Simulation summary

| formula | space group | system | method | remark | result | experimental value |
|---|---|---|---|---|---|---|
| B$_3$N$_2$As | #119 | +1.6% biaxial strain in the (001) plane, other dimensions held | GFN1-xTB (tight binding) | - | strain energy 8.330 meV per atom; mean in-plane stress σ$_∥$ (positive = tensile) 9.752 GPa | - |
| C15 ZrZn$_2$ | - | -1% uniaxial strain along [001] | GGA-PBEsol | - | room-temperature resistivity 69.1 uOhm cm | - |
| InAl$_2$Sb$_3$ | #119 | - | GGA-PBEsol | - | wavenumber of the lowest-lying optical phonon at the Brillouin zone centre (negative if imaginary) 43.73 cm^-1; direction-averaged lattice contribution to the thermal conductivity at room temperature 13.13 W/m·K; κ$_{lat}$ ⊥ c at room temperature 15.14 W/m·K; lattice thermal conductivity (κ$_{xx}$ + κ$_{yy}$ + κ$_{zz}$)/3 at room temperature with one isotope per element 13.25 W/m·K | - |
| Hf$_2$Pd | #139 | - | RPBE | - | atomic volume 20.1 A^3/atom | volume = 19.48 Å³/atom (diffraction) |
| ordered BaTe$_{0.25}$Se$_{0.75}$ | #221 | - | GGA-PBEsol | - | ΔH$_f$ -1.97 eV/atom | - |
| α-Sn | Fd-3m | - | GGA-PBEsol | - | bulk modulus 42 GPa | bulk modulus = 43 GPa (diamond cubic (alpha)) |
| YAg2Sn | Fm-3m | - | LAK | without LO-TO splitting | highest optical phonon frequency at Γ 148 cm^-1 | - |
| sphalerite (ZnS) | - | at 5 GPa | GGA-PBEsol | - | bulk modulus 101 GPa | ZnS (F-43m) at ambient pressure: bulk modulus = 77.1 GPa |
| Ag$_2$Cd | #166 | - | GGA-PBEsol | - | room-temperature resistivity 3.8 uOhm cm | - |
| bcc Cr | - | - | GGA-PBEsol | doubtful | maximum zone-centre phonon frequency ω$_{max}$ of the modelled cell 305.0 cm^-1; Poisson's ratio (Voigt–Reuss–Hill average) 0.289; v$_L$ (polycrystal) 7.782 km s⁻¹; speed of sound (shear waves, polycrystal) 4.236 km s⁻¹; Debye temperature Θ$_D$ from the average sound velocity 629.8 K | Poisson's ratio = 0.21 (bcc), longitudinal speed of sound = 6.608 km/s (polycrystal, 293 K), transverse speed of sound = 4005 m/s (293 K), Debye temperature = 630 K (calorimetric, low-temperature limit) |
| Cs$_2$AgSbBr$_6$ double perovskite | #225 | - | GGA-PBE | - | atomic volume 37.1 A^3/atom | - |
| rock-salt LiCl | - | - | GGA-PBE | - | arithmetic mean of the Voigt and Reuss shear moduli 20.41 GPa; Young's modulus E in the Hill approximation 50.45 GPa; elastic stiffness c11 52.00 GPa; elastic stiffness c12 21.76 GPa; elastic stiffness c44 24.95 GPa; Poisson's ratio (Voigt–Reuss–Hill average) 0.236 | shear modulus = 19.23 GPa (rock salt, 295 K, Hill average of measured single-crystal constants, ultrasonic pulse), Young's modulus = 47.97 GPa (NaCl structure, polycrystal, 298 K, Voigt-Reuss-Hill average of single-crystal constants, from single-crystal elastic constants), C11 = 49.4 GPa (300 K), C12 = 22.8 GPa (NaCl structure, single crystal, 298 K, adiabatic, ultrasonic), C44 = 24.6 GPa (rock-salt, single crystal, 298 K), Poisson's ratio = 0.245 (298 K) |
| rock-salt TiN | Fm-3m | at 1.5 GPa | PW91 | - | calculated VBM–CBM gap 0.00 eV | TiN (rock-salt (B1), Fm-3m) at ambient pressure: band gap = 0 eV (a metal, no gap) |
| beta-SiC | - | +1% uniaxial strain along [001] | GGA-PBEsol | - | calculated VBM–CBM gap 1.18 eV | unstrained SiC (β, sphalerite, F-43m): band gap = 2.3 eV (298 K) |
| L12 ScAl$_3$ | - | - | GGA-PBEsol | - | polarization-averaged intraband plasma energy 5.766 eV; orientation-averaged ρλ product 13.06 10⁻¹⁶ Ω m²; Poisson's ratio (Voigt–Reuss–Hill average) 0.184; v$_L$ (polycrystal) 7.824 km s⁻¹; speed of sound (shear waves, polycrystal) 4.870 km s⁻¹; Debye temperature Θ$_D$ from the average sound velocity 623.0 K | Poisson's ratio = 0.201 |
| ZnTe | - | - | GW (G₀W₀@PBE) | - | calculated E$_g$ (direct) 2.303 eV | band gap = 2.25 eV (cubic, 300 K) |
| BN | #187 | - | rev-vdW-DF2 | - | cell parameter a 2.512 Å; unit-cell parameter c 6.493 Å; D$_{calc}$ 2.323 g cm⁻³; ⟨d$_{NN}$⟩ 1.450 Å; d$_{min}$(B–first shell) 1.450 Å; maximum first-shell bond length around boron 1.450 Å | a = 2.504, c = 6.661 Å (α, hexagonal); BN (phase not stated): density = 2.2 g/cm³ (vapour-deposited, anisotropic) |
| antifluorite Li$_2$Se | #225 | at 8 GPa | GGA-PBEsol | without LO-TO splitting | highest optical phonon frequency at Γ 433 cm^-1 | - |
| cubic BaF$_2$ | #225 | - | GLLB-SC | doubtful | harmonic mean of the directional hole effective masses 1.603 m_0 | - |
| Heusler HfPd$_2$Ga | - | - | DFT-LDA | - | bulk modulus 189 GPa | - |
| L12 TaCo3 | Pm-3m | +2% uniaxial strain along [001] | EAM (force field) | - | atomic volume 12.4 A^3/atom | unstrained TaCo3 (Pm-3m): volume = 12.36 Å³/atom (diffraction) |
| rock-salt AgBr | #225 | - | AM05 | - | average electron effective mass 0.19 m_0 | electron mass = 0.29 m_e |
| half-Heusler NbFeSb | - | - | GGA-PBEsol | - | arithmetic mean of the Voigt and Reuss shear moduli 87.24 GPa; Young's modulus E in the Hill approximation 226.0 GPa; elastic stiffness c11 341.8 GPa; elastic stiffness c12 105.2 GPa; elastic stiffness c44 71.01 GPa; Poisson's ratio (Voigt–Reuss–Hill average) 0.295 | - |
| TiGe | #186 | on the lattice of SnGe | r2SCAN meta-GGA | - | ⟨d$_{NN}$⟩ 2.639 Å; average distance from the Ti site to its 4 nearest neighbors 2.653 Å | - |